DFT results

GaB2N2P [#8] was studied in GLLB-SC (remark: doubtful), where its m_h* (harmonic average over directions) equals 0.497 m_e.
Within r2SCAN+rVV10, NiAg3 [#221] is found to have an average Fermi velocity of 4.790 10⁵ m/s.
Within PBEsol, CdHgTe2 [R3m] (+3% uniaxial strain along [0001]) is found to have a theoretical band gap E_g of 0.00 eV.
fcc Cu (uniaxially strained by +1% along [111]) was studied in GFN1-xTB (tight binding), where its volume equals 14.0 Å3/atom. Experimentally, unstrained Cu (Fm-3m) has a volume of 11.49 Å³/atom (180 K, diffraction).
GeTiCSn [#25] was studied in PBEsol, where its volume equals 18.9 Å3/atom.
Within rigid-ion Morse (force field), MnZrO3 [#161] is found to have a volume of 12.4 Å3/atom.
Within PBE+U, Ba5Fe2SbO10 [#139] is found to have a net magnetization of 0.00 μB per atom.
SiGe [#51] was studied in PBEsol, where its lowest ω_opt(Γ) (< 0 if imaginary) equals 92.44 cm-1.
Within PBEsol, Ba3P [#193] is found to have an average DOS within approximately ±0.2 eV of the Fermi level of 1.186 states/eV per atom.
Within SevenNet-l3i5 (machine-learned potential), TaSbO5 [P1] (P1 order with 67% unlike pairs) (remark: doubtful) is found to have an energy relative to the ordered Pm structure of -14.70 meV per atom.
Within PBE, MgZnB4C4 [#10] is found to have a mean distance between the zinc site and the 14 closest atoms of 2.460 Å.
Cd2ZnSe3 [#119] ((001)-plane biaxial strain: +3%) was studied in PET-OMat-S (machine-learned potential), where its volume equals 28.2 Å3/atom.
Within PBEsol, LiNbO3-type MnSnO3 (pressurized to 2.5 GPa) is found to have a lattice parameter a of 5.363 Å, a lattice parameter c of 13.98 Å, a volumetric mass density of 6.339 g/cc and an average nearest-neighbour interatomic distance of 2.053 Å.
O3-NaCoO2 [R-3m] (-1.5% uniaxial strain along [0001]) was studied in PET-MAD-S 1.6 (machine-learned potential), where its volume equals 9.2 Å3/atom.
SnSiO4 [C2] (-2% biaxial strain in the (001) plane) was studied in PBE (remark: doubtful), where its m_h* (harmonic average over directions) equals 6.748 m_e.
β-Ge3N4 ((0001)-plane biaxial strain: -1%) was studied in HSE06, where its theoretical smallest valence-to-conduction band gap at the same k-point equals 3.448 eV.
A nanosheet of Re2S3Se was studied in r2SCAN (remark: doubtful), where its work function φ equals 4.43 eV.
Within PBE, MnVP2 [#164] (remark: doubtful: it includes the strain energy of another functional's geometry) is found to have a formation energy from the elements of -0.64 eV/atom.
Within PBE, K2NiF4-type Sr2TiO4 ((110)-plane biaxial strain: +1%) is found to have a volume of 14.1 Å3/atom. Measurements on unstrained Sr2TiO4 (I4/mmm) find a volume of 13.58 Å³/atom (diffraction).
W2VN3 [#174] was studied in PBEsol, where its average DOS within approximately ±0.2 eV of the Fermi level equals 0.815 states/eV per atom.
Within r2SCAN, GaAlS3 [#9] is found to have an average electron effective mass of 0.38 m_e.
Nb2MoSi6 [#21] was studied in MACE-MPA-0 (machine-learned potential), where its formation energy from the elements equals -0.54 eV/atom.
Within GFN1-xTB (tight binding), Bi3SbTe6 [#160] (-3% (0001) biaxial strain, out-of-plane dimension fixed) is found to have an elastic strain energy of 17.53 meV per atom and an average in-plane stress (tensile positive) of -3.305 GPa.
Cd2SnGeO6 [#146] (+1% (0001) biaxial strain, out-of-plane dimension fixed) was studied in HSE06@PBE, where its theoretical band gap E_g equals 1.89 eV.
wurtzite GaP [#186] was studied in GFN1-xTB (tight binding), where its volume equals 22.5 Å3/atom. In experiments on GaP (F-43m), the volume is 20.24 Å³/atom (diffraction).
BaHg2Si2Se7 [#7] was studied in PET-MAD-S 1.6 (machine-learned potential), where its VRH shear modulus G equals 4.06 GPa and its polycrystalline Young's modulus (Hill) equals 10.94 GPa.
TaNbO4 [Cmmm] was studied in PBEsol, where its volume equals 11.7 Å3/atom.
R-phase BiFeO3 was studied in PBEsol, where its net magnetization equals 0.00 μB per atom. In experiments on BiFeO3 (perovskite), the saturation moment per atom is 0.01 μB (in a saturating field, 5 K, weak ferromagnetism of canted antiferromagnet, epitaxial film, SQUID magnetometry).
Within r2SCAN, a sheet of Bi2InSbS6 is found to have a theoretical band gap E_g of 1.34 eV.
Within PBE+SOC, rock-salt RbF [#225] (remark: without LO-TO splitting) is found to have a highest optical phonon frequency at Γ of 142 cm-1. In the lab, RbF (Fm-3m) shows a highest zone-centre phonon of 156 cm⁻¹ (far-infrared reflection).
Within revPBE+D3(BJ), Li3SeS2 [#123] (pressurized to 10 GPa) is found to have an average DOS within approximately ±0.2 eV of the Fermi level of 0.259 states/eV per atom.
Within MACE-MPA-0 (machine-learned potential), Pb4S3Se [#166] ((0001)-plane biaxial strain: -1.5%) is found to have an elastic strain energy of 2.594 meV per atom and an average in-plane stress (tensile positive) of -0.993 GPa.